Calculated properties

formula; space group; case; method; result; experimental value
In2Ga2PN2Sb; #81; 2:2 superlattice; GGA-PBEsol; atomic volume 19.0 Å3/atom; -
Ti4PdCu; Cmmm; -; r2SCAN meta-GGA; atomic volume 15.7 Å3/atom; -
SnO; Pmn21; -; r2SCAN+rVV10; atomic volume 18.9 Å3/atom; SnO (P4/nmm): volume 17.48 Å³/atom (diffraction)
WNi3; #123; -; MACE-MPA-0 (machine-learned potential); E_form 0.04 eV per atom; -